Simulation summary

Q: What does Stillinger-Weber (force field) give for ZnSe (-2% (110) biaxial strain)?
A: The cell volume per atom is 22.2 Å^3/atom.
In experiments on unstrained ZnSe (F-43m), the volume is 22.76 Å³/atom (diffraction).

Q: What does PBEsol give for Pt2AgZn (space group Pmmm)?
A: The D(E) averaged from about 0.2 eV below to about 0.2 eV above EF is 0.347 states/eV per atom, the average band velocity magnitude at EF is 7.890 10⁵ m/s, the GH is 48.49 GPa, the isotropic Young's modulus in the Voigt–Reuss–Hill (VRH) scheme is 134.3 GPa, the directionally averaged bare plasma frequency is 6.824 eV and the orientation-averaged ρλ product is 9.621 10⁻¹⁶ Ω m².